Computed values

Formula, Symmetry, Case, Theory, Remark, Result, measured
monoclinic Al2S3 (aluminum sulfide), "Cc, no. 9", -, HSE06+D3, -, computed electronic band gap 3.9 eV, "Al2S3 (α, P61): band gap = 4.1 eV (300 K)"
trigonal Tl3Cu2Se3, "P3m1, no. 156", -, DFT-r2SCAN, -, magnetic moment 0.0 μB per atom, -
orthorhombic Ca2MgCu2, "Immm, no. 71", -, "phonons alone in PBEsol, at 300 K", -, electron mean free path at 300 K 10.9 nm, -
cubic PtO2 (platinum dioxide), "Fd-3m, no. 227", temperature: 300, Boltzmann equation in PET-MAD (on a structure that the potential relaxed and DFT didn't), -, "average lattice thermal conductivity at 300 K from the Boltzmann transport equation with a machine-learned potential 80.30 W m⁻¹ K⁻¹; phonon thermal conductivity in the direction of highest conductivity at 300 K from Boltzmann transport calculations with an ML potential 80.30 W m⁻¹ K⁻¹; lowest directional lattice thermal conductivity at 300 K from the Boltzmann transport equation with a machine-learning interatomic potential 80.3 W m⁻¹ K⁻¹; κph anisotropy ratio (max/min, 300 K, MLFF + BTE) 1.00; directionally averaged lattice thermal conductivity κL of the isotopically pure crystal at 300 K from the phonon BTE with an ML potential 83.40 W m⁻¹ K⁻¹; average fractional linewidth Γ/ω at T = 300 K from the phonon BTE with an ML potential 0.2 %", -
trigonal CsAlMo2O8 (cesium aluminum molybdate), "P-3m1, no. 164", -, DFT-HSE06, -, computed direct band gap 5.42 eV, -
cubic GdMgFeH6, "F-43m, no. 216", -, DFT-r2SCAN, the magnetic order is undecided, magnetic moment 0.9 μB per atom, -
LuMn2Si2, I4/mmm, -, DFT-r2SCAN, -, cell volume per atom 15 A^3/atom, -
K2Nb4O11, R3c, -, DFT-HSE06, -, computed direct band gap 4.24 eV, -
monoclinic LaBiO2Br2, "P21/m, no. 11", -, r2SCAN+D4, -, magnetic moment 0.0 μB per atom, -
antiperovskite rubidium auride oxide, -, -, DFT-r2SCAN, -, cell volume per atom 33 A^3/atom, volume = 33.29 Å³/atom (diffraction)
trigonal Ge7Si5, "P31m, no. 157", -, DFT-HSE06, -, computed direct band gap 0.99 eV, -
tetragonal Ba2Mn2SbAsF2, "P4mm, no. 99", -, DFT-r2SCAN, -, magnetic moment 0.0 μB per atom, -